First-principles data

SnSSe in P63mc; DD-RSH-CAM; theoretical band gap 1.56 eV; vs experiment: SnSSe (alloy, P-3m1): band gap 1.59 eV (nanostructure, diffuse reflectance)
nickel aluminum phosphide Ni12AlP3 in P4/mmm; HSE; theoretical band gap 0.00 eV
Fe-Rh-Pt compound FeRhPt in I4mm, +2.4% shear strain between [001] and [100]; MS-B86bl (remark: not the ground state); theoretical band gap 0.00 eV
Cs2WOBr5 in I4mm; GGA-PBEsol (remark: doubtful: a missing or small moment may come from starting with too little spin, or none); theoretical band gap 0.00 eV
zirconium platinum sulfide Zr2PtS6 in P-3m1; revTPSS; theoretical band gap 0.61 eV
TaCrFe4 in P-3m1, on the lattice of TaMoFe4; GAM; theoretical band gap 0.00 eV
cadmium tin zinc oxide CdSnZn2O4 in Pmm2; r²SCAN; theoretical band gap 0.39 eV
BPH5Br in Cmc21; PBEsol+D3; theoretical band gap 4.76 eV
C6H8N3S5Re in P-1; optB88-vdW; theoretical band gap 1.52 eV
SnGe2SeTe2 in I4/mmm; B3LYP (remark: doubtful); theoretical band gap 0.82 eV
Ba3As2Sb in P-62m, -3.6% biaxial strain in the (10-10) plane, other dimensions held; GW (G0W0@r²SCAN); theoretical band gap 1.04 eV
potassium silver chloride KAgCl3 in C2/c; AM05; theoretical band gap 0.00 eV
Fe-Co-Ni compound FeCo3Ni3 in P63/m, -2.4% biaxial strain in the (0001) plane; rVV10; theoretical band gap 0.00 eV
titanium nitride bromide in R-3m, +0.75% biaxial strain in the (0001) plane; GW (G0W0@HSE06); theoretical band gap 1.83 eV
Co8Fe4AlSi3 in Pm-3m, -3% biaxial strain in the (001) plane; GGA-PBEsol; theoretical band gap 0.00 eV
Ge7S5Se2 in C2/m; DFT-LDA; theoretical band gap 0.00 eV